Calculated properties

Calculations on Cd5ZnO6 in C2/m with HSE06 hybrid DFT yield a theoretical least direct gap of 1.08 eV, a theoretical band gap with spin-orbit coupling of 1.01 eV, a density of 8.02 g/cm³ and an energy above competing phases of 48 meV/atom. When Cd5ZnO6 (alloy, Fm-3m) is measured, the optical gap is 2.88 eV (film, optical absorption). Calculations on a (001)-oriented surface of Ti2TaO2N in Amm2 with DFT (PBEsol) yield a surface energy of 2.14 J/m². Calculations on Ti6Co8Be15 in Fm-3m with r2SCAN meta-GGA yield a shear modulus of 99 GPa and a Young's modulus of 235 GPa. With r2SCAN meta-GGA, we obtain for Zr8Co7Bi8 in Pm a density of 9.95 g/cm³, an energy above competing phases of 38 meV/atom, a cohesive energy of 4.60 eV/atom and a states at Fermi level of 0.28 per eV per atom.